Calculated properties

r2SCAN+rVV10 predicts that monoclinic Rb2Y2ZrSe6 (space group C2/m, #12) has a volume per atom of 31.2 Å³/atom.
DFT (r2SCAN) predicts that monoclinic MnGa (space group C2/m, #12) has a volume per atom of 14.3 Å³/atom.
DFT (r2SCAN) gives cubic PrCd (space group Pm-3m, #221) a volume per atom of 29.0 Å³/atom. When it is measured, the volume is 27.87 Å³/atom (diffraction).
DFT (r2SCAN) predicts that trigonal Np2O2S (space group P-3m1, #164) has a volume per atom of 18.3 Å³/atom.
r2SCAN+U predicts that monoclinic Li4CoFe3(PO4)4 (space group Pm, #6) has a volume per atom of 10.3 Å³/atom.
DFT (r2SCAN) predicts that monoclinic Hf2V3Ga4 (space group P21/c, #14) has a volume per atom of 16.2 Å³/atom.
DFT (r2SCAN) gives La3Rh2Pd2Ge4 (space group Immm) a volume per atom of 20.9 Å³/atom.
DFT (r2SCAN) gives Au5In4Al (space group P1) a volume per atom of 21.1 Å³/atom.
DFT (r2SCAN) gives monoclinic La3Ni3Si (space group C2/m, #12) a volume per atom of 22.0 Å³/atom.
r2SCAN+rVV10 gives rhombohedral Pb6HgCl12 (space group R-3, #148) a volume per atom of 30.3 Å³/atom.
DFT (r2SCAN) gives AgNb4O9(AsO4) (space group Cmcm) a volume per atom of 14.4 Å³/atom.
r2SCAN+rVV10 predicts that SrLa2As2 (space group P4/mbm) has a volume per atom of 28.9 Å³/atom.
DFT (r2SCAN) gives monoclinic Y4MgNi (space group C2/c, #15) a volume per atom of 27.7 Å³/atom.
DFT (r2SCAN) gives tetragonal CeYBiO2 (space group I4mm, #107) a volume per atom of 20.9 Å³/atom.
DFT (r2SCAN) predicts that ScCuGa2 (space group Pnma) has a volume per atom of 15.9 Å³/atom.
DFT (r2SCAN) predicts that Sr4MnN4 (space group Pnma) has a volume per atom of 19.4 Å³/atom.
DFT (r2SCAN) gives cubic Tb4RhIn (space group F-43m, #216) a volume per atom of 26.5 Å³/atom.
DFT (r2SCAN) predicts that Ru4AuGa5 (space group P4/mmm) has a volume per atom of 14.1 Å³/atom.
DFT (r2SCAN) gives tetragonal Mg30ZnNbO32 (space group P4/mmm, #123) a volume per atom of 9.4 Å³/atom.
r2SCAN+rVV10 gives monoclinic LiYIn2Cl6 (space group P21/c, #14) a volume per atom of 26.1 Å³/atom.
DFT (r2SCAN) gives Ba4IrIn (space group C2/c) a volume per atom of 39.7 Å³/atom.
r2SCAN+U gives monoclinic vanadium(III) oxyfluoride (VOF) (space group P21, #4) a volume per atom of 11.0 Å³/atom.
r2SCAN+rVV10 gives monoclinic Ba4GaI2Br (space group P2/m, #10) a volume per atom of 41.2 Å³/atom.
DFT (r2SCAN) predicts that cubic Ca3Pd20Si6 (space group Fm-3m, #225) has a volume per atom of 15.8 Å³/atom.